carbon tetraiodide in Fdd2 by GLLB-SC (remark: doubtful) → hole effective mass (harmonic mean over directions) 1.707 m₀
VPd$_7$ in Fm$\bar{3}$m by optB86b-vdW → density of states N(E) averaged over approximately E$_F$ ± 0.2 eV 1.494 states/eV per atom, spin polarisation near the Fermi level 32.56 %, largest single-site spin moment (m$_{max}$) 1.492 μB
RhCuAl$_3$ in I4mm by PET-OMat-S (machine-learned potential) → elastic modulus C$_{11}$ 129.5 GPa, elastic modulus C$_{12}$ 148.9 GPa, elastic modulus C$_{13}$ 101.1 GPa, elastic modulus C$_{33}$ 221.2 GPa, elastic modulus C$_{44}$ 74.30 GPa
Ru$_2$CuAl$_3$ in P4/mmm by r2SCAN → atomic volume 13.2 A^3/atom
Hg2Cd3Se5 in R3m by SevenNet-0 (machine-learned potential) → atomic volume 30.3 A^3/atom
C$_{10}$H$_{10}$F$_6$IN$_2$P in C2/m by r2SCAN+D4 → average electron effective mass 2.48 m₀
K$_2$MnS$_2$ in Ibam, -0.75% uniaxial strain along [100] by MACE-MPA-0+D3(BJ) (machine-learned potential) → atomic volume 26.7 A^3/atom [observed: unstrained K2MnS2 (Ibam): volume 27.06 Å³/atom (diffraction)]
Eu$_2$AgAuAs$_2$ in P$\bar{6}$m2 by PBEsol → lattice parameter a 4.442 Å, cell parameter along the c axis 7.851 Å, crystallographic density D$_x$ 9.391 g/cm^3, mean nearest-neighbor separation 2.785 Å, shortest Eu nearest-neighbour distance 3.225 Å, distance from Eu to its farthest first-shell neighbor 3.234 Å
CaRuC in P4/nmm, on the lattice of CaFeC by PBEsol → density of states N(E) averaged over approximately E$_F$ ± 0.2 eV 0.639 states/eV per atom
Ti$_2$Pt$_3$S$_3$Se$_7$ in P3m1, at 4 GPa by GFN1-xTB (tight binding) → density of states N(E) averaged over approximately E$_F$ ± 0.4 eV 0.961 states/eV per atom
PtPd$_2$Zn$_6$ in C2/m, -2.25% biaxial strain in the (001) plane, other dimensions held by r2SCAN → calculated E$_g$ 0.00 eV
Hf$_2$Ti$_4$AuSb in Pm by PBEsol → atomic volume 17.8 A^3/atom